{"compound": "In2AsAlN4", "space_group": "I-42m", "method": "PET-MAD-S 1.6 (machine-learned potential)", "formation energy per atom [eV/atom]": -0.10}
{"compound": "tetragonal molybdenum germanide Mo₅Ge₃", "space_group": "#140", "method": "r2SCAN", "formation energy per atom [eV/atom]": -0.11}
{"compound": "orthorhombic ordered Hf₀.₇₅Zr₀.₂₅S₂", "space_group": "#38", "method": "PBEsol", "formation energy per atom [eV/atom]": -1.38}
{"compound": "cubic K2SnCl6", "space_group": "Fm-3m", "method": "PET-OMAD-S (machine-learned potential)", "formation energy per atom [eV/atom]": -1.51, "expt.": "formation enthalpy = -1482 kJ/mol (powder, 298 K, experimental value quoted from the HSC Chemistry 8 database)"}
{"compound": "hexagonal tantalum lead sulfide TaPbS₂", "space_group": "#194", "method": "RPBE", "remark": "doubtful: it includes the strain energy of another functional's geometry", "formation energy per atom [eV/atom]": -0.80}
{"compound": "orthorhombic Ta-W compound TaW₃", "space_group": "#65", "method": "LDA", "formation energy per atom [eV/atom]": -0.06}
{"compound": "tetragonal strontium hafnium lead oxide Sr₂HfPbO₆", "space_group": "#87", "method": "PBE", "remark": "doubtful: it includes the strain energy of another functional's geometry", "formation energy per atom [eV/atom]": -2.51}
{"compound": "FePtNi2", "space_group": "F-43m", "method": "PBE", "remark": "doubtful: it includes the strain energy of another functional's geometry", "formation energy per atom [eV/atom]": 0.24}
{"compound": "rhombohedral C₃GeSn₄", "space_group": "#160", "method": "rev-vdW-DF2", "formation energy per atom [eV/atom]": 0.75}
{"compound": "monoclinic titanium molybdenum nitride TiMo₅N₆", "space_group": "#12", "method": "PET-OMAD-S (machine-learned potential)", "formation energy per atom [eV/atom]": -0.81}
{"compound": "trigonal titanium tantalum aluminum carbide Ti₃Ta₃Al₂C₄", "space_group": "#164", "method": "WC", "remark": "doubtful: it includes the strain energy of another functional's geometry", "formation energy per atom [eV/atom]": -0.78}
{"compound": "monoclinic ordered Mg₀.₃₇₅Cd₀.₆₂₅O", "space_group": "#6", "method": "PBEsol", "remark": "doubtful: it includes the strain energy of another functional's geometry", "formation energy per atom [eV/atom]": -1.64}